First-principles data

With PBE, we obtain for YNiSb (P63mc) a volume per atom of 21.3 Å3/atom. In the lab, YNiSb (F-43m) shows a volume of 20.96 Å³/atom (diffraction).
With r²SCAN, we obtain for Mn2Ag15O3 (Cm) a volume per atom of 15.7 Å3/atom.
Calculations on BaErCuS$_3$ (Cmcm) with r²SCAN yield a volume per atom of 22.7 Å3/atom.
Calculations on LuSBr (Pmmn) with r²SCAN yield a volume per atom of 29.3 Å3/atom.